Experimentally, Ga0.5Al1.5O3 (alloy, R-3c) has a band gap of 7.88 eV (film, XPS energy-loss onset). Within DFT-HSE06, ordered Ga0.5Al1.5O3 (No. 7) is found to have a theoretical E_g of 6.87 eV.